First-principles data

Experimentally, FePt3 (Pm-3m) has a formation enthalpy of -82.78 kJ/mol (high-temperature direct synthesis calorimetry). Calculations on FePt3 (P4/mmm) with SCAN (remark: doubtful: it includes the strain energy of another functional's geometry) yield an enthalpy of formation of -0.39 eV atom⁻¹.